Calculated properties

- AlB2-type manganese diboride: rev-vdW-DF2 a 2.990 angstrom, unit-cell parameter c 2.942 angstrom [measured: a = 3.006, c = 3.038 Å (powder, 300 K, X-ray diffraction)]
- gamma-indium(II) selenide in R3m: vdW-DF3-opt2 calculated lowest direct bandgap 0.14 eV [measured: smallest direct gap = 1.35 eV (rhombohedral)]
- TmPt2 in Fd-3m: r2SCAN+D4 (remark: 4f moments left out) magnetic moment 0.00 μ_B/atom
- double perovskite strontium yttrium tantalate: HSE06, corrected for spin-orbit coupling ΔHf -3.28 eV/atom
- CaTaO2N in Pmc21: B3LYP average volume per atom 12.6 A^3/atom
- perovskite potassium trifluorocobaltate(II) in Pm-3m: AM05 elastic modulus C33 131 GPa, elastic modulus C44 29.7 GPa, elastic modulus C66 29.7 GPa
- rocksalt thorium(IV) carbide: PET-OMATPES (a learned potential that was trained on r2SCAN), at its own relaxed structure and not DFT's ΔHf -0.43 eV/atom [measured: formation enthalpy = -29.6 kcal/mol, or -0.642 eV/atom (298.15 K, combustion calorimetry)]
- defect chalcopyrite CdIn2Te4 in I-4: B3LYP calculated lowest direct bandgap 1.79 eV [measured: smallest direct gap = 1.25 eV (293 K, unpolarized, optical absorption)]
- PbFeO(BO3) in Pnma: r2SCANh, Reuss's bound, as under hydrostatic pressure K0 62 GPa
- Sb5O7I in P21/c, on the r2SCAN+rVV10 structure: r2SCANh calculated energy gap 3.60 eV [measured: optical gap = 3.3 eV (2MC, single crystal, 298 K, optical absorption edge)]
- layered lithium cobalt dioxide: PBE+D3, Reuss's bound, as under hydrostatic pressure K0 153 GPa [measured: bulk modulus = 149 GPa]
- TmPt3 in Pm-3m: GGA-PBE ΔHf -1.06 eV/atom [measured: formation enthalpy = -364 kJ/mol (give or take 0.022, by direct synthesis calorimetry)]